DFT results

crystal; symmetry; system; functional; remark; calculated Eg^dir [eV]; experimental value
Ba6GeN2Te; P-6m2; -1% biaxial strain in the (0001) plane; HSE06@PBE; doubtful: the step to a band edge, which was taken from another method's bands, may not hold here; 0.640; -
AlN; -; -; GGA-PBEsol; -; 4.104; band gap = 6.2 eV (2H, 300 K)
Ge2SSe; P21/m, #11; uniaxial strain ∥ [010]: -1.5%; HSE06@PBE; -; 1.543; unstrained Ge2SSe (alloy, Pnma): smallest direct gap = 1.38 eV (polarised absorption and photoreflectance)
Ge3SiO8; Cmmm, #65; -; HSE06@PBE; -; 4.284; -
Mg2ZnO3; P-3m1, #164; -; HSE06@PBE; -; 5.083; -
WMoS4; P-6m2; -; DFT-LDA; -; 1.581; WMoS4 (alloy, P63/mmc): smallest direct gap = 1.85 eV (photoluminescence)
BiSb3Te6; -; sheet; HSE06@PBE; -; 1.290; -
4H-SiC; P63mc; at 10 GPa; PBE+D3(BJ); -; 3.360; SiC (cubic, F-43m) at ambient pressure: smallest direct gap = 6.0 eV (300 K)
CsCu2Cl3; Cmcm; -; HSE; -; 3.787; CsCu2Cl3 (Cmcm): optical gap = 4.33 eV (film, 90 K, optical absorption)
In2SeS; -; sheet, isotropic in-plane strain of +2.4%; GLLB-SC; -; 2.631; -
NaScO2; I41/amd, #141; 4.5 GPa; HSE; -; 5.330; -
Y2ScInN4; P2/m; -; GW (G₀W₀@PBE); -; 1.488; -
Sr2TiSnO6; Fm-3m; -; HSE; -; 4.800; -
SnSiC2; P63mc, #186; +1.5% [1-100]/[0001] shear strain; HSE; -; 3.087; -
ZnSe; P4/nmm, #129; -3% equibiaxial strain in (001); PBE+D3(BJ); -; 1.640; unstrained ZnSe (F-43m): band gap = 2.58 eV (298 K, direct)
cerussite (PbCO3); -; in the unit cell of CaCO3; GGA-PBE; -; 2.815; unstrained PbCO3 (Pnma): band gap = 4.4 eV
elpasolite Cs2LiLaCl6; -; -; GW (G₀W₀@PBEsol); doubtful; 10.39; -
Cu2ZnSnS4; I-4, #82; -1.6% equibiaxial strain in (001); r²SCAN; -; 0.568; -
PbSnI6; R3; -1.6% uniaxial strain along [11-20]; PBE0@PBE; -; 2.096; -
CsGeI3; P4/mbm, #127; -; HSE06+D3(BJ); -; 0.972; CsGeI3 (R3m): band gap = 1.63 eV
SnGeSi2O8; Imm2; -; GGA-PBEsol; -; 2.535; -
InF3; Pm-3m, #221; in the unit cell of ScF3; HSEsol; -; 7.302; unstrained InF3 (R-3c): band gap = 8.2 eV
Mg2Cd4Se3Te3; P3m1, #156; -; HSE06@PBE; -; 1.300; -
weberite-type Y3TaO7; C2221, #20; +1.12% [010]/[001] shear strain; GGA-PBEsol; -; 3.794; -